{"formula": "(11-20)-oriented NiCuIn surface", "sg": "P3m1", "case": "8.4 Å film", "xc": "LDA", "mean NN distance [Å]": 2.494, "vertical distance between the film's topmost and bottommost nuclei [Å]": 7.112, "minimum nearest-neighbour distance [Å]": 2.418}
{"formula": "In2Al2BAs5", "sg": "Cm", "xc": "PBEsol", "minimum nearest-neighbour distance [Å]": 2.079}
{"formula": "BAl3N4", "sg": "Pm", "xc": "PBEsol", "heat of formation [eV atom⁻¹]": -1.28}
{"formula": "(010)-oriented VGeSn surface", "sg": "Fdd2", "case": "9.0 Å film", "xc": "r2SCAN", "magnetic moment [μ_B/atom]": 0.69}
{"formula": "alpha-SnSe", "sg": "Pnma", "case": "two-dimensional crystal, 3 layers", "xc": "LDA", "calculated band gap [eV]": 0.66, "experimental value": "SnSe (alpha phase monolayer, staggered black-phosphorus type, Pnma): band gap 2.12 eV (monolayer, film, 4.2 K, scanning tunneling spectroscopy)"}
{"formula": "ZnS", "sg": "R3m", "case": "substitutional Sb impurity at the S site (SbS) (site 1 of 3), 1 in 12", "xc": "revPBE", "remark": "doubtful: it includes the strain energy of another functional's geometry", "ΔE_sub [eV]": 2.90}
{"formula": "CsRbH2", "sg": "P4/mmm", "xc": "PBEsol", "static dielectric constant": 10.8}
{"formula": "(100)-oriented Te8Se surface", "sg": "C2", "case": "14.8 Å film", "xc": "r2SCAN", "E_vac − E_CBM [eV]": 4.17}